First-principles data

When Zr (P63/mmc) is measured, the linear thermal expansion coefficient is 6.39 10⁻⁶/K (along c, 293 K). When Zr (α, P63/mmc) is measured, the linear thermal expansion coefficient is 5.7 10⁻⁶/K (single crystal, in the basal plane).
Q: What does r²SCAN give for omega-zirconium [P6/mmm, hexagonal]?
A: The a-axis CTE at 300 K is 9.2 10⁻⁶/K, the coefficient of linear thermal expansion (CLTE) parallel to b at 300 K is 9.2 10⁻⁶/K and the linear thermal expansion coefficient along the c axis at 300 K is 1.9 10⁻⁶/K.

Task: estimate the r²SCAN result for BaCu2O3 [Cmmm].
Answer: a-axis CTE at 300 K 12.2 10⁻⁶/K, coefficient of linear thermal expansion (CLTE) parallel to b at 300 K -0.7 10⁻⁶/K and linear thermal expansion coefficient along the c axis at 300 K 23.0 10⁻⁶/K

Task: estimate the r2SCAN+rVV10 result for Ta<sub>2</sub>Se [P4/nmm, tetragonal].
Answer: a-axis CTE at 300 K 7.4 10⁻⁶/K, coefficient of linear thermal expansion (CLTE) parallel to b at 300 K 7.4 10⁻⁶/K and linear thermal expansion coefficient along the c axis at 300 K 17.4 10⁻⁶/K

Q: What does r²SCAN give for scandium digermanide [Cmcm, orthorhombic]?
A: The a-axis CTE at 300 K is 17.0 10⁻⁶/K, the coefficient of linear thermal expansion (CLTE) parallel to b at 300 K is 12.7 10⁻⁶/K and the linear thermal expansion coefficient along the c axis at 300 K is 12.7 10⁻⁶/K.

Experiment gives CaF2 (Fm-3m) a linear thermal expansion coefficient of 18.7 10⁻⁶/K.
Q: What does r²SCAN give for calcium fluoride [Pnma, orthorhombic]?
A: The a-axis CTE at 300 K is 28.0 10⁻⁶/K, the coefficient of linear thermal expansion (CLTE) parallel to b at 300 K is 23.0 10⁻⁶/K and the linear thermal expansion coefficient along the c axis at 300 K is 8.1 10⁻⁶/K.

Q: What does r²SCAN give for IrF3 [R-3c]?
A: The a-axis CTE at 300 K is 7.0 10⁻⁶/K, the coefficient of linear thermal expansion (CLTE) parallel to b at 300 K is 7.0 10⁻⁶/K and the linear thermal expansion coefficient along the c axis at 300 K is 18.5 10⁻⁶/K.

Task: estimate the r²SCAN result for GeTa<sub>2</sub>O<sub>6</sub> [Cc, monoclinic].
Answer: a-axis CTE at 300 K 4.6 10⁻⁶/K, coefficient of linear thermal expansion (CLTE) parallel to b at 300 K 1.4 10⁻⁶/K and linear thermal expansion coefficient along the c axis at 300 K 4.3 10⁻⁶/K

Q: What does r²SCAN give for Pd<sub>5</sub>AgP [P4/mmm, tetragonal]?
A: The a-axis CTE at 300 K is 12.9 10⁻⁶/K, the coefficient of linear thermal expansion (CLTE) parallel to b at 300 K is 12.9 10⁻⁶/K and the linear thermal expansion coefficient along the c axis at 300 K is 13.9 10⁻⁶/K.

Q: What does r²SCAN give for YScO3 [Ibca]?
A: The a-axis CTE at 300 K is 7.3 10⁻⁶/K, the coefficient of linear thermal expansion (CLTE) parallel to b at 300 K is 8.2 10⁻⁶/K and the linear thermal expansion coefficient along the c axis at 300 K is 7.5 10⁻⁶/K.

Q: What does r²SCAN give for ordered Ba<sub>0.25</sub>Sr<sub>0.75</sub>O [Cmmm, orthorhombic]?
A: The a-axis CTE at 300 K is 12.0 10⁻⁶/K, the coefficient of linear thermal expansion (CLTE) parallel to b at 300 K is 14.1 10⁻⁶/K and the linear thermal expansion coefficient along the c axis at 300 K is 14.2 10⁻⁶/K.

Q: What does r2SCAN+U give for Sr<sub>6</sub>Ni<sub>5</sub>O<sub>15</sub> [R32, rhombohedral]?
A: The a-axis CTE at 300 K is 13.0 10⁻⁶/K, the coefficient of linear thermal expansion (CLTE) parallel to b at 300 K is 13.0 10⁻⁶/K and the linear thermal expansion coefficient along the c axis at 300 K is 9.1 10⁻⁶/K.

Q: What does r2SCAN+U give for jimboite (manganese orthoborate)?
A: The a-axis CTE at 300 K is 8.3 10⁻⁶/K, the coefficient of linear thermal expansion (CLTE) parallel to b at 300 K is 13.1 10⁻⁶/K and the linear thermal expansion coefficient along the c axis at 300 K is 5.4 10⁻⁶/K.

Task: estimate the r2SCAN+rVV10 result for ordered W<sub>0.75</sub>Mo<sub>0.25</sub>Se<sub>2</sub> [P-6m2, hexagonal].
Answer: a-axis CTE at 300 K 6.6 10⁻⁶/K, coefficient of linear thermal expansion (CLTE) parallel to b at 300 K 6.6 10⁻⁶/K and linear thermal expansion coefficient along the c axis at 300 K 9.9 10⁻⁶/K

Task: estimate the r²SCAN result for Sr<sub>3</sub>Ga<sub>3</sub>SbSi<sub>2</sub>O<sub>14</sub> [P321, trigonal].
Answer: a-axis CTE at 300 K 6.1 10⁻⁶/K, coefficient of linear thermal expansion (CLTE) parallel to b at 300 K 6.1 10⁻⁶/K and linear thermal expansion coefficient along the c axis at 300 K 6.5 10⁻⁶/K

In experiments on AlAs (sphalerite, F-43m), the linear thermal expansion coefficient is 5.2 10⁻⁶/K (300 to 1100 K, mean, from lattice parameter data).
Task: estimate the r²SCAN result for NiAs-type AlAs [P63/mmc].
Answer: a-axis CTE at 300 K 9.8 10⁻⁶/K, coefficient of linear thermal expansion (CLTE) parallel to b at 300 K 9.8 10⁻⁶/K and linear thermal expansion coefficient along the c axis at 300 K 25.0 10⁻⁶/K

Task: estimate the r²SCAN result for MgPtSi [Pnma, orthorhombic].
Answer: a-axis CTE at 300 K 21.0 10⁻⁶/K, coefficient of linear thermal expansion (CLTE) parallel to b at 300 K 23.0 10⁻⁶/K and linear thermal expansion coefficient along the c axis at 300 K -2.5 10⁻⁶/K

Experimentally, Co3V2O8 (Cmce) has a linear thermal expansion coefficient of 7.5 10⁻⁶/K (295 K).
Q: What does r2SCAN+U give for cobalt orthovanadate [Cmc2<sub>1</sub>, orthorhombic]?
A: The a-axis CTE at 300 K is 13.0 10⁻⁶/K, the coefficient of linear thermal expansion (CLTE) parallel to b at 300 K is 5.9 10⁻⁶/K and the linear thermal expansion coefficient along the c axis at 300 K is 4.3 10⁻⁶/K.

Task: estimate the r²SCAN result for aluminum tetraoxycarbide [Cmc2<sub>1</sub>, orthorhombic].
Answer: a-axis CTE at 300 K 2.9 10⁻⁶/K, coefficient of linear thermal expansion (CLTE) parallel to b at 300 K 0.9 10⁻⁶/K and linear thermal expansion coefficient along the c axis at 300 K 1.9 10⁻⁶/K

Task: estimate the r²SCAN result for LaMgPd [P-62m, hexagonal].
Answer: a-axis CTE at 300 K 15.4 10⁻⁶/K, coefficient of linear thermal expansion (CLTE) parallel to b at 300 K 15.4 10⁻⁶/K and linear thermal expansion coefficient along the c axis at 300 K 14.1 10⁻⁶/K

Task: estimate the r²SCAN result for Co<sub>2</sub>Al<sub>5</sub> [P6<sub>3</sub>/mmc, hexagonal].
Answer: a-axis CTE at 300 K 8.5 10⁻⁶/K, coefficient of linear thermal expansion (CLTE) parallel to b at 300 K 8.5 10⁻⁶/K and linear thermal expansion coefficient along the c axis at 300 K 11.5 10⁻⁶/K

Q: What does r²SCAN give for ZrMnP [Pnma, orthorhombic]?
A: The a-axis CTE at 300 K is 10.3 10⁻⁶/K, the coefficient of linear thermal expansion (CLTE) parallel to b at 300 K is 10.0 10⁻⁶/K and the linear thermal expansion coefficient along the c axis at 300 K is 12.0 10⁻⁶/K.

Task: estimate the r²SCAN result for 2H-YCuO<sub>2</sub>.
Answer: a-axis CTE at 300 K 3.6 10⁻⁶/K, coefficient of linear thermal expansion (CLTE) parallel to b at 300 K 3.6 10⁻⁶/K and linear thermal expansion coefficient along the c axis at 300 K 0.3 10⁻⁶/K

Q: What does r²SCAN give for indium vanadate [Cmcm, orthorhombic]?
A: The a-axis CTE at 300 K is 2.4 10⁻⁶/K, the coefficient of linear thermal expansion (CLTE) parallel to b at 300 K is 4.2 10⁻⁶/K and the linear thermal expansion coefficient along the c axis at 300 K is 7.7 10⁻⁶/K.

Experimentally, CuGaS2 (I-42d) has a linear thermal expansion coefficient of 7.7 10⁻⁶/K and a linear thermal expansion coefficient of 6.9 10⁻⁶/K (tetragonal, along c).
Q: What does r²SCAN give for chalcopyrite copper gallium sulfide [I-42d, tetragonal]?
A: The a-axis CTE at 300 K is 10.6 10⁻⁶/K, the coefficient of linear thermal expansion (CLTE) parallel to b at 300 K is 10.6 10⁻⁶/K and the linear thermal expansion coefficient along the c axis at 300 K is 6.9 10⁻⁶/K.